Within PBEsol+SOC, NbRu2Al (Fm-3m) is found to have a density of states within about 0.4 eV of the Fermi energy of 0.136 states/eV per atom.
RbVO3 (Pbcm) was studied in HSE06 hybrid DFT, where its calculated electronic band gap equals 4.62 eV. When it is measured, the band gap is 3.1 eV (powder, 295 K, diffuse reflectance).
CaMgLa4Se2S4 (Pm) was studied in DFT (PBEsol), where its density of states within about 0.4 eV of the Fermi energy equals 0.377 states/eV per atom and its mixing energy relative to CaMgLa4S6 and CaMgLa4Se6 in the P2/m structure equals 14.08 meV per atom.
Ga6AsP4Sb (P1) was studied in MACE-MPA-0 (machine-learned potential), where its Voigt–Reuss–Hill shear modulus equals 27.57 GPa, its Hill-averaged Young's modulus equals 72.13 GPa, its highest phonon frequency at q = 0 for the cell used in the calculation equals 358.7 cm^-1, its mixing energy relative to Ga6P5Sb and Ga6As5Sb in the Cm structure equals 4.365 meV per atom, its Poisson's ratio (Voigt–Reuss–Hill average) equals 0.308 and its H_V (empirical estimate) equals 4.164 GPa.
The (001) surface of CdHgTe2 (Pnma) (18.0 Å slab) was studied in DFT-LDA (remark: doubtful: it includes the strain energy of another functional's geometry), where its γ_surf equals 0.08 J/m².
Within r2SCAN meta-GGA, TiNb2SiGe5 (C2) is found to have a transverse sound velocity v_t of the polycrystalline aggregate of 4.041 km s⁻¹ and a Debye temperature Θ_D from the average sound velocity of 529.1 K.
Bi on the Cd site (BiCd) in stannite Cu2CdSiTe4 (I-42m) (1 of 4 replaced) was studied in TM (remark: doubtful), where its total magnetization of the cell equals 0.251 μB and its largest local magnetic moment (spin contribution) equals 0.058 μB.
Within r2SCAN meta-GGA, the (10-10) surface of ZrRh3Ge2 (P63/mmc) (11.0 Å slab) is found to have a work function φ of 4.61 eV.